Simulation summary

1. BC2Hf2Zr (space group P3m1), +1% [0001] uniaxial strain: PBE average transverse strain -0.246 %
2. ScIn3B3 (space group R3m), +1.5% biaxial strain in the (0001) plane: r2SCAN density of electronic states g(E) within roughly 0.2 eV on either side of the Fermi level 0.352 states/eV per atom
3. alpha-GeS: LDA effective mass of electrons 0.19 m₀
4. λ-Fe2W: PBEsol (remark: doubtful) density of electronic states g(E) within roughly 0.4 eV on either side of the Fermi level 1.179 states/eV per atom, largest on-site spin moment 1.011 μB
5. BaMnSbBi (space group I4/mmm): PBE V/N 31.7 Å³ per atom
6. MoRe2Ti (space group Fm-3m), -1% (110) biaxial strain: PBEsol density of electronic states g(E) within roughly 0.2 eV on either side of the Fermi level 0.393 states/eV per atom, mean Fermi velocity ⟨vF⟩ 4.195 10⁵ m/s, strain energy Es 5.245 meV atom⁻¹, ⟨σ∥⟩ (tension positive) -5.535 GPa
7. bcc Mo: PBEsol C44 107.2 GPa, Poisson's ratio from the Hill-averaged bulk and shear moduli 0.304, polycrystalline longitudinal sound velocity 6.541 km s⁻¹, polycrystalline transverse sound velocity 3.469 km s⁻¹, ΘD (elastic) 464.7 K [observed: C44 = 110 GPa (single crystal, 293 K, ultrasonic), Poisson's ratio = 0.307, longitudinal speed of sound = 6.3 km/s, transverse speed of sound = 3.4 km/s (293 K), Debye temperature = 460 K (calorimetric, natural isotopic composition)]
8. BaTe3 (space group P-421m), -1.2% [100] uniaxial strain: PBEsol (remark: doubtful) nearest-neighbor distance averaged over all atoms 3.133 Å, minimum first-shell distance around Te 2.990 Å
9. CMoNTi (space group P3m1), +0.5% [1-100] uniaxial strain: PBE density of electronic states g(E) within roughly 0.2 eV on either side of the Fermi level 0.371 states/eV per atom, strain energy Es 0.339 meV atom⁻¹, σ_uniaxial (tensile > 0) 2.254 GPa
10. Ba3In2O3Se3 (space group Imm2): LAK effective mass of electrons 0.43 m₀
11. NaO4I (space group I41/a): CHGNet 0.3.0 (machine-learned potential) V/N 14.4 Å³ per atom [observed: volume = 14.18 Å³/atom (diffraction)]
12. ZrTa7C8 (space group P2/m), at 7.5 GPa: optB88-vdW density of electronic states g(E) within roughly 0.4 eV on either side of the Fermi level 0.310 states/eV per atom